Computed values

## Pb2CdS2Se [C2/m]
PET-MAD-S 1.6 (machine-learned potential) results
transverse wave speed c_T in a polycrystalline solid: 1.766 km s⁻¹
Debye temperature (elastic): 200.2 K

## NbW2MoS8 [P3m1], +2.4% uniaxial strain along [1-100], other dimensions held
rev-vdW-DF2 results
density of electronic states g(E) within roughly 0.4 eV on either side of the Fermi level: 0.202 states/eV per atom

## manganese ruthenium arsenide (MnRu2As) [P4/mmm], spins up-up-down
HISS results
remark: doubtful
ΔE vs. the calculation with initially parallel spins: -55.89 meV per Mn atom

## Cu2MgSSe3Si [P1], P1 order with 67% unlike pairs
DFT-PBEsol results
volume: 20.7 Å³/atom

## Mn-Fe-Al compound MnFe6Al5 [Cmmm]
DFT-PBEsol results
remark: doubtful
electron spin polarization in an energy window around E_F: -18.99 %

## Pd-In-Sn compound Pd9InSn2 [P4/mmm], on the lattice of Ni9InSn2
DFT (r2SCAN) results
computed E_g: 0.00 eV

## Mo-Ru compound MoRu [P-3m1]
DFT (r2SCAN) results
volume: 14.7 Å³/atom

## niobium iodide (NbI5) [P-1], at 6 GPa
rev-vdW-DF2 results
volume: 30.7 Å³/atom

## Zn3Al3Si2TaO14 [P321]
r²SCAN-L results
volume: 10.7 Å³/atom

## CoSb2-type IrN2, -0.5% uniaxial strain along [010]
HSE12s results
computed E_g: 1.02 eV

## C6N4 [P21/c], -0.8% biaxial strain in the (010) plane
PBEsol+D3(BJ) results
m_e*: 1.49 m₀

## Ta-Ru compound Ta5Ru [Cmmm]
DFT (r2SCAN) results
length of lattice vector a: 4.579 Å
b-axis length: 9.817 Å
c lattice constant: 4.565 Å
mass per unit volume: 16.28 g cm⁻³
⟨d_NN⟩: 2.780 Å
minimum first-shell distance around Ta: 2.774 Å

## AgAlO8Se2 [C2/m]
TPSS results
m_e*: 0.47 m₀

## Hf3NSb [Pm-3m]
PET-OMat-S (machine-learned potential) results
softest optical mode frequency at q = 0 (negative if unstable): 89.09 cm⁻¹

## NiTiO3 [Pnma]
PET-OMat-S (machine-learned potential) results
volume: 10.1 Å³/atom
experiment: NiTiO3 (R-3): volume = 10.08 Å³/atom (diffraction)

## ScHfTaO6 [P-31c], -0.75% biaxial strain in the (0001) plane
DFT (r2SCAN) results
volume: 12.0 Å³/atom